Compound	Space group	System	Functional	Remark	Result	measured
ordered Mg0.5Zn0.5O	No. 156	uniaxial strain ∥ [0001]: -3%	PBE	-	mean transverse strain 0.955 %	-
ordered Ge0.5Si0.5O2	No. 113	biaxially strained by +2% in the (001) plane	rigid-ion Morse (force field)	-	energy relative to the unstrained cell 9.251 meV/atom; mean in-plane stress, positive in tension 7.902 GPa	-
gallium arsenide	-	-	r2SCAN	-	volume 22.7 Å³ per atom	volume = 22.59 Å³/atom (diffraction)
YScAl2O6	No. 164	-	SevenNet-0+D3(BJ) (machine-learned potential)	-	volume 11.1 Å³ per atom	-
Ge2Sc2Te5	No. 164	+2% (0001) biaxial strain, out-of-plane dimension fixed	LDA	-	energy relative to the unstrained cell 6.667 meV/atom; mean in-plane stress, positive in tension 1.990 GPa	-
Ga2NAs	No. 160	-	PBE+D3(BJ)	-	volume 17.0 Å³ per atom	-
lanthanum lutetium oxide	No. 11	-	PBE	-	energy of formation -3.51 eV per atom	-
CoPt2Si6	No. 139	-	PET-OMat-S (machine-learned potential)	-	volume 15.1 Å³ per atom	-
Li3SrAlTe4	No. 215	-	PBE	-	volume 31.9 Å³ per atom	-
Ga3InN4	P3m1	-	GFN1-xTB (tight binding)	-	lowest optical phonon at the zone centre (negative if imaginary) 58.28 cm⁻¹	-
Nb2Se3S	-	sheet, +1.5% biaxial strain in its plane	r2SCAN	-	density of states within about 0.2 eV of the Fermi level 0.730 states/eV per atom	-
Pb2AlTaO6	No. 123	biaxially strained by +0.5% in the (001) plane	PET-OMAD-S+D3(BJ) (machine-learned potential)	-	energy relative to the unstrained cell 0.700 meV/atom; mean in-plane stress, positive in tension 1.875 GPa	-
CaFeCoAs2	No. 119	-	PET-OMat-S (machine-learned potential)	-	energy of formation -0.56 eV per atom	-
ZrPtS4	No. 12	uniaxial strain ∥ [001]: -0.8%	PET-OMAD-S+D3(BJ) (machine-learned potential)	without LO-TO splitting	top optical phonon 354 cm⁻¹	-
cubic diamond (carbon)	-	-3% (001) biaxial strain, out-of-plane dimension fixed	LDA (VWN)	-	hole mass (harmonic mean over directions) 0.330 m_e	unstrained C (diamond, Fd-3m): hole mass = 0.75 m_e (300 K, density-of-states)
Sn3SiO8	Cmmm	at 15 GPa	PBE	-	volume 10.6 Å³ per atom	-
MnZn2Ta2O8	C2/c	-	r2SCAN	-	net moment 0.00 μB per atom	-
ordered Ba0.5Sr0.5Ga4	No. 12	-	PET-MAD-S 1.6 (machine-learned potential)	without LO-TO splitting	top optical phonon 219 cm⁻¹	-
NaTaS3	No. 9	under an applied pressure of 2 GPa	r2SCAN	-	density 4.782 g/cm³; mean distance to the nearest neighbour 2.423 Å; shortest distance from Ta to another atom 2.219 Å	-
hafnium nitride	No. 194	-	r2SCAN	-	volume 11.5 Å³ per atom	HfN (Fm-3m): volume = 11.53 Å³/atom (diffraction)
cadmium telluride	-	biaxially strained by +1.5% in the (001) plane	Stillinger-Weber (force field)	-	energy relative to the unstrained cell 2.198 meV/atom; mean in-plane stress, positive in tension 0.672 GPa	-
hexagonal GST-147	No. 164	biaxially strained by -1.5% in the (0001) plane	rev-vdW-DF2	-	strain normal to the (0001) plane 1.667 %	-
BaGa2Al2	No. 12	-	r2SCAN+rVV10	doubtful	density of states within about 0.2 eV of the Fermi level 0.244 states/eV per atom	-
Pb2SnHgTe4	Imm2	-	MACE-MPA-0 (machine-learned potential)	-	energy of formation -0.29 eV per atom	-
Ni2In2SnSb	No. 115	-	MACE-MPA-0 (machine-learned potential)	-	lowest optical phonon at the zone centre (negative if imaginary) 63.79 cm⁻¹	-
TeSiO4	No. 65	-	SevenNet-0 (machine-learned potential)	-	energy of formation -1.55 eV per atom	-
CoNi2TiAl4	No. 47	-	PBEsol	-	volume 12.8 Å³ per atom	-
alpha-cristobalite GeO2	P41212	-	PBEsol	-	static permittivity 5.7	GeO2 (P42/mnm): static permittivity = 14.5 (single crystal, in the basal plane, infrared reflectance)
Sc2CuO4	R3m	-	LDA	doubtful: it includes the strain energy of another functional's geometry	energy of formation -2.99 eV per atom	-
calcium zirconate	No. 156	-	rigid-ion Morse (force field)	-	lowest optical phonon at the zone centre (negative if imaginary) 174.7 cm⁻¹	-
NbSSe	No. 187	biaxially strained by +0.75% in the (0001) plane	GFN1-xTB (tight binding)	-	density of states within about 0.4 eV of the Fermi level 1.055 states/eV per atom; energy relative to the unstrained cell 0.878 meV/atom; mean in-plane stress, positive in tension 0.816 GPa	-
Ca6SnGeO2	No. 123	biaxially strained by -1.2% in the (001) plane	r2SCAN	doubtful: so small a gap may close between the k-points	computed band gap 0.02 eV	-